Simulation summary

According to HSE06, hexagonal FeInO3 has a calculated least direct gap of 3.13 eV.
At the r2SCAN level, Zr2CuGe4 (Cmcm, #63) shows a formation energy of -0.6 eV/atom.
According to r2SCAN, Cu2SnSe2S (Cc, #9) has a density of 5.46 g/cm³, an energy above competing phases of 18 meV/atom and a cohesive energy of 3.54 eV/atom.
According to Boltzmann equation in r2SCAN, with Fe's mass set to 27, orthorhombic lanthanum ferrite (Pnma, #62) (temperature: 300, grain: 20, mass of: Fe, mass: 27.0) (remark: without scattering by spins) has a lattice thermal conductivity along b at 300 K by the Boltzmann equation in r2SCAN, with one element's mass changed of 4.77 W/(m K), a lattice thermal conductivity along c at 300 K by the Boltzmann equation in r2SCAN, with one element's mass changed of 5.37 W/(m K) and a mean lattice thermal conductivity in grains of 20 nm at 300 K by the Boltzmann equation in r2SCAN, with one element's mass changed of 2.68 W/(m K).
According to HSE06 with spin-orbit coupling where it matters, at 300 K, ScIn3S6 (R3, #146) has a density-of-states mass of the holes in HSE06 of 2.75 mₑ.
At the HSE06 with spin-orbit coupling level, Ca2NH (calcium nitride hydride) (Fd-3m, #227) shows a density-of-states mass of the n side's electrons of 1.10 mₑ and a calculated excess of its least direct gap over that gap of 0.03 eV.
According to r2SCAN, SrMg4Ga2 (Cmmm, #65) has a bulk modulus of 43 GPa.
At the HSE06 level, tetragonal perovskite sodium tantalate shows a calculated band gap of 3.8 eV. When NaTaO3 (orthorhombic, Pnma) is measured, the band gap is 4.1 eV (direct).
According to PBEsol, the (210) surface of TaGe (P213) has a work function of 4.6 eV.
According to r2SCAN, the (001) surface of NbAu (P4/nmm, #129) has a surface energy of 1.6 J/m2.
At the r2SCAN level, HfNiBe4 (P-6m2, #187) shows a shear modulus of 106 GPa and a Young's modulus of 258 GPa.
According to r2SCAN+rVV10, Ba5Bi2O2 (Cc, #9) has a volume of 36 Å³/atom.
At the r2SCAN+rVV10 level, the (10-1) surface of Sc3SiTe2 (C2/m, #12) shows a work function of 3.7 eV.
According to r2SCAN, Ag2HfF7 (Cmcm, #63) has a formation energy of -2.6 eV/atom.
At the r2SCAN level, Zr6CI12 (R-3, #148) shows a lattice thermal conductivity in its best direction at 300 K by the Boltzmann equation in r2SCAN of 0.55 W/(m K).
According to HSE06, Sm2InTe (P4/mmm, #123) (remark: 4f levels left out) has a calculated band gap of 0.0 eV.
According to r2SCAN, the (0001) surface of D019 MoIr3 has a work function of 5.4 eV.
According to HSE06, Ruddlesden-Popper strontium orthotitanate has a birefringence at 193 nm on HSE06's bands of 0.018 and a refractive index at 193 nm on HSE06's bands of 2.17.
At the HSE06 level, Y3In2Ga3O12 (Ia-3d, #230) shows a magnetic moment of 0.0 μB/atom.
According to r2SCAN, LaGe (lanthanum monogermanide) (Cmcm, #63) has a density of 6.50 g/cm³, an energy above competing phases of 11 meV/atom, a cohesive energy of 4.84 eV/atom and a states at Fermi level of 0.55 per eV per atom.
According to HSE06, PdSnF6 (R-3, #148) has a calculated band gap of 4.2 eV.
At the HSE06 level, BeAl2S4 (I-42m, #121) shows a volume of 19 Å³/atom.
At the r2SCAN level, LuAl3C3 (Pbca) shows a bulk modulus of 173 GPa.
According to r2SCAN+rVV10, FeSbS (P21/c) has a volume of 16 Å³/atom. As measured, it has a volume of 16.59 Å³/atom (diffraction).
According to vdW-DF3-opt2, Mg8Pb (I4/mmm, #139) has a volume of 23 Å³/atom.
At the r2SCAN level, SrCo2Ga3 (Cmcm, #63) shows a largest atomic moment of 1.51 μB, a magnetisation of 0.00 T, a size of the spin polarisation at Fermi level of 0.00 % and a lead of parallel spins over the best other order of -19 meV per magnetic atom.
According to r2SCAN+rVV10, CuSbS3 (Cc, #9) has a shear modulus of 19 GPa and a Young's modulus of 46 GPa.
According to HSE06, CaV2O6 (calcium metavanadate) (C2/m, #12) (temperature: 300) has a lattice thermal conductivity in its best direction at 300 K by the Boltzmann equation in HSE06 of 5.88 W/(m K), a mean lattice thermal conductivity with one isotope of each element at 300 K by the Boltzmann equation in HSE06 of 3.65 W/(m K), a share of the heat-carrying phonons' scattering that is by four-phonon collisions at 300 K by the Boltzmann equation in HSE06 of 27.8 %, a free path beyond which half of the heat is carried at 300 K by the Boltzmann equation in HSE06 of 4.9 nm, a lattice thermal conductivity along a at 300 K by the Boltzmann equation in HSE06 of 2.07 W/(m K) and a lattice thermal conductivity along b at 300 K by the Boltzmann equation in HSE06 of 5.88 W/(m K).
According to r2SCAN+rVV10, the (110) surface of K2Te3 (potassium tritelluride) (Cmc2_1, #36) has a surface energy of 0.3 J/m2.
According to linear response in r2SCAN, La2Pd2In (P4/mbm, #127) has an electron-phonon coupling λ in r2SCAN of 0.59.
According to HSE06 with spin-orbit coupling, BaGa2As2 (P2_1/c, #14) has a calculated band gap of 1.7 eV.
According to HSE06, Mg4CdTe5 (P3m1, #156) has a volume of 34 Å³/atom.